Calculated properties

formula; space group; system; measured; functional; remark; result
tetragonal SnTiBa2O6; P4/mmm; under 12 GPa; -; PBE; -; atomic volume 12.9 A^3/atom
rock-salt ZrC; -; -; shear modulus 172 GPa (single crystal, 298 K, carbon-deficient, C/Zr 0.94-0.89), Young's modulus 380 GPa (face-centred cubic, 293 K), C11 470 GPa (rock salt (B1)), C12 100 GPa (roughly, at room temperature, from phonon dispersion curves); PBEsol; -; "density of electronic states g(E) within roughly 0.2 eV on either side of the Fermi level 0.153 states/eV per atom; average Fermi velocity 5.572 10⁵ m/s; Voigt–Reuss–Hill shear modulus 169.8 GPa; Hill-averaged Young's modulus 411.0 GPa; second-order elastic constant C11 498.2 GPa; second-order elastic constant C12 105.9 GPa"
trigonal In3B3N5P; P3m1; -; -; TPSS; -; calculated bandgap 0.00 eV
trigonal HgCd2SeTe2; P3m1; -; -; HSE06; -; calculated bandgap 0.58 eV
orthorhombic GaInAsSb; Pmm2; +1.5% (001) biaxial strain; -; PBEsol; -; "a-axis lattice constant 4.351 Å; lattice parameter b 4.391 Å; unit cell dimension c 6.030 Å; ρ 5.495 g/cc; average nearest-neighbor distance ⟨dNN⟩ 2.597 Å; min. As–1NN distance 2.540 Å"
orthorhombic ZrTaSi2O8; Amm2; under 1.5 GPa; -; r2SCAN; -; calculated bandgap 0.00 eV
trigonal GaAl2P2As; P3m1; -; -; PBE0; -; calculated Eg^dir 3.060 eV
trigonal Sn6CuAu5; P-3m1; -; -; PBEsol; -; atomic volume 21.8 A^3/atom
cubic Al4AsP3; P-43m; +1.5% (111) biaxial strain; -; PBE0; -; calculated Eg^dir 2.583 eV
hexagonal Sn6Mn6Sc; P6/mmm; magnetic moments reversed on every other (10-11) plane; Sn6Mn6Sc (P6/mmm): ordered moment 2.19 μB (for Mn, 2 K, neutron diffraction); LDA (VWN); -; "density of electronic states g(E) within roughly 0.4 eV on either side of the Fermi level 1.014 states/eV per atom; largest atomic spin magnetic moment 2.543 μB"
cubic perovskite CsGeI3; -; -; CsGeI3 (R3m): band gap 1.6 eV; HSE06@PBE; -; calculated Eg^dir 1.196 eV
ScGe2SbTe5; P3m1; -; -; rVV10; -; "second-order elastic constant C33 65.75 GPa; second-order elastic constant C44 26.06 GPa"
rhombohedral FeRuBi2O6; R3; -; -; r2SCAN; -; "density of electronic states g(E) within roughly 0.2 eV on either side of the Fermi level 0.495 states/eV per atom; spin polarisation near the Fermi level 61.10 %; largest atomic spin magnetic moment 3.967 μB"
GeBi3SbTe7; P3m1; -; -; rVV10; -; "a-axis lattice constant 4.437 Å; unit cell dimension c 24.22 Å; ρ 6.892 g/cc; average nearest-neighbor distance ⟨dNN⟩ 3.110 Å"
Hg2ZnTe3; C2; +1% biaxial strain in the (100) plane; -; r2SCAN; -; "strain-induced change in total energy 0.496 meV atom⁻¹; mean in-plane stress σ∥ (positive = tensile) 0.264 GPa"
monoclinic NiPtTi2Si4; Pm; -; -; SCAN; -; density of electronic states g(E) within roughly 0.2 eV on either side of the Fermi level 0.262 states/eV per atom
orthorhombic Al6W2Nb; C222; -; -; WC; -; density of electronic states g(E) within roughly 0.2 eV on either side of the Fermi level 0.779 states/eV per atom
Y3GaN4; P3m1; at 16 GPa; -; PBE; -; atomic volume 14.5 A^3/atom
zinc-blende SiGe; F-43m; -; Si0.5Ge0.5 (diamond-type random alloy, Fd-3m): highest zone-centre phonon 490 cm⁻¹ (film, 300 K, Raman scattering); GFN1-xTB (tight binding); without LO-TO splitting; highest optical phonon frequency at Γ 332 cm-1
orthorhombic NbYO4; Pmc2_1; -; -; PBE; -; orientationally averaged effective hole mass (harmonic average) 2.325 mₑ
trigonal HgCu5SbO6; P-31c; -; -; TPSS; -; density of electronic states g(E) within roughly 0.4 eV on either side of the Fermi level 0.185 states/eV per atom
trigonal GaCu2ScO4; P-3m1; -; -; MACE-MPA-0 (machine-learned potential); -; lowest zone-center optical phonon frequency (negative if imaginary) 51.16 cm-1
monoclinic Ni3PtGeSi3; Pm; uniaxial strain ∥ [100]: +2%; -; PBEsol; -; "maximum first-shell bond length around nickel 2.823 Å; average strain perpendicular to the loading direction -0.784 %"
rhombohedral InPdAg2Au; R3m; -2.4% (0001) biaxial strain; -; MACE-MPA-0 (machine-learned potential); -; atomic volume 18.1 A^3/atom